Within PBE, Ti$_6$BSi$_2$ (space group P$\bar{6}$2m) is found to have an electronic DOS in a window of about ±0.4 eV centered on the Fermi energy of 0.718 states/eV per atom.
The (110) surface of MgZrRuGa (space group F-43m) (4.5 Å film) was studied in PET-OMAD-S (machine-learned potential), where its surface energy σ equals 1.32 J m⁻².
Within PBE+D3(BJ), Ti3SnSe8 (space group P-3m1) is found to have an electronic DOS in a window of about ±0.4 eV centered on the Fermi energy of 0.341 states/eV per atom.
Ru$_5$Ir (space group P$\bar{6}$m2) was studied in r2SCAN, where its electronic DOS in a window of about ±0.4 eV centered on the Fermi energy equals 0.811 states/eV per atom.
The point defect Se$_\text{Br}$ in CsCl-type CsBr (1 in 16) was studied in PBEsol, where its lattice constant a equals 4.249 Å, its average nearest-neighbor distance at the 8-coordinate dopant site equals 3.689 Å and its relative variation of the volume per atom equals 0.148 %.
Within r²SCAN+D3(BJ), the point defect v$_\text{In}^{0}$ in InAs (space group P3m1) (36-atom cell, As-rich) (remark: doubtful: it includes the strain energy of another functional's geometry) is found to have an E$_f$ of 3.23 eV.
The point defect As$_\text{O}$ (next to 1 Si and 2 Ti) in TiSiO$_4$ (space group Pmn2$_1$) (12.5% As) was studied in PBE, where its lattice constant a equals 2.801 Å, its cell parameter along the b axis equals 9.727 Å, its lattice parameter c equals 4.617 Å, its average nearest-neighbor distance at the 3-coordinate dopant site equals 2.519 Å and its relative variation of the volume per atom equals 11.39 %.
Within MACE-MPA-0 (machine-learned potential), a neutral N vacancy (next to 2 In and 4 Sc) in Sc3InN4 (space group Cmmm) (32-atom cell, from the pure elements) is found to have an E$_f$ of 2.50 eV.
In$_3$P$_2$Sb (space group C222) was studied in PBE, where its ΔH$_f$ equals -0.16 eV/atom.
Within PBE, MnCoSi (space group Pnma) is found to have a net magnetization of 1.13 μ_B/atom.
Within AM05, the (0 1 0) LiBO$_2$ surface (space group P2$_1$/c) (10.9 Å film) is found to have a calculated bandgap energy of 5.66 eV. When bulk LiBO2 (P21/c) is measured, the optical gap is 7.56 eV (vacuum-UV transmission cutoff).
Within PBE, the (11$\bar{2}$0) ZrSiC$_2$ surface (space group R3m) (5.0 Å film) is found to have a ⟨d$_{NN}$⟩ of 1.940 Å, a z$_{max}$ − z$_{min}$ of the slab's atomic positions of 3.609 Å and a shortest interatomic distance of 1.824 Å.
Within r2SCAN, the (1 1 1) L12 Au$_3$Cu surface (6.9 Å film) (remark: doubtful) is found to have an electronic DOS in a window of about ±0.2 eV centered on the Fermi energy of 0.421 states/eV per atom.
Within PBE, the (0 0 1) ε-Ag$_3$Sn surface (space group Pmmn) (15.8 Å film) is found to have a workfunction of 4.22 eV.
Within LDA, Bi$_4$AsTe$_4$I (space group C2/m) (remark: doubtful: it includes the strain energy of another functional's geometry) is found to have a ΔH$_f$ of -0.15 eV/atom.
Within r2SCAN, Cl substituting for S in PtS2 (space group P-3m1) (under -0.8% of biaxial strain in the (0001) plane, 1 in 18) (remark: doubtful: it includes the strain energy of another functional's geometry) is found to have an energy of substitution of 0.51 eV.
Within HSE06@PBE, the (1 0 0) HgMg$_2$SeTe$_2$ surface (space group Imm2) (4.5 Å film) is found to have a calculated bandgap energy of 2.61 eV.
wurtzite MgS (space group P6$_3$mc) was studied in PBE, where its atomic volume equals 23.0 Å³ per atom. Experimentally, MgS (Fm-3m) has a volume of 17.61 Å³/atom (diffraction).
The point defect Se$_\text{S}^{0}$ in NbWSSe$_3$ (space group P3m1) (24-atom cell, from the pure elements) was studied in PBE+D3(BJ), where its E$_f$ equals 0.52 eV.
VCoCu (space group Imm2) was studied in PBEsol, where its Fermi-level density of states equals 0.719 states/eV per atom and its average band velocity magnitude at E$_F$ equals 3.354 10⁵ m/s.
The point defect S$_\text{Se}^{0}$ in Zn$_2$SSe (space group P$\bar{4}$m2) (32-atom cell, from the pure elements) was studied in PBE+D2 (remark: doubtful: it includes the strain energy of another functional's geometry), where its E$_f$ equals -0.25 eV.
Within LDA, the (11$\bar{2}$0) SnSi$_3$ surface (space group P3m1) (6.0 Å film, hydrogen-capped) is found to have a valence band maximum below the vacuum level of 5.19 eV.
The (100) surface of Bi2Se3 (space group Pnma) (17.5 Å film) was studied in r²SCAN+rVV10, where its calculated bandgap energy equals 1.20 eV. As measured, bulk Bi2Se3 (tetradymite, R-3m) has a band gap of 0.27 eV (298 K).
The point defect Sb$_\text{Ge}$ (site 3 of 5) in Ge$_5$Si$_{11}$ (space group Pm) (1 in 10) was studied in SevenNet-l3i5 (machine-learned potential), where its energy of substitution equals 0.81 eV.
Within PBEsol, WCrNb5TiC4 (space group No. 6) is found to have an average nearest-neighbor distance around W (CN = 3) of 2.117 Å and an average nearest-neighbor distance around Cr (CN = 3) of 2.001 Å.
Within PBEsol, the (001) surface of Cu (space group Fm-3m) (8.9 Å film) is found to have a workfunction of 4.56 eV. Experimentally, it has a work function of 4.59 eV (fcc, single crystal, (001) face).
YInGa4Sc2N8 (space group I-4m2) was studied in PBE (remark: doubtful: it includes the strain energy of another functional's geometry), where its InGa$_2$ScN$_4$–YGa$_2$ScN$_4$ mixing energy (P$\bar{4}$2m endmembers as reference) equals 1.694 meV atom⁻¹.
Within HSE06@PBE, AlBNP (space group P3m1) is found to have a calculated direct gap E$_g$,dir of 2.116 eV.
Within PBEsol, Al6As4SbP (space group C222) (remark: doubtful) is found to have a m$_e$* of 0.23 m0.
Within PBE+D4, the (11$\bar{2}$0) Li$_4$SSe surface (space group R$\bar{3}$m) (6.2 Å film) is found to have a surface energy σ of 0.63 J m⁻².
Within PW91, the (0001) AuAg$_3$ surface (space group P6$_3$/mmc) (7.2 Å film) (remark: doubtful) is found to have an electronic DOS in a window of about ±0.2 eV centered on the Fermi energy of 0.476 states/eV per atom.
Within WC, the point defect v$_\text{Ni}^{0}$ in MnNiP (space group P$\bar{6}$2m) (27-atom cell) is found to have an electronic DOS in a window of about ±0.4 eV centered on the Fermi energy of 0.656 states/eV per atom, a spin polarisation in the vicinity of the Fermi level of -44.83 %, a net spin magnetisation per cell of 20.46 μ_B and a highest spin moment of any atom of 2.541 μ_B.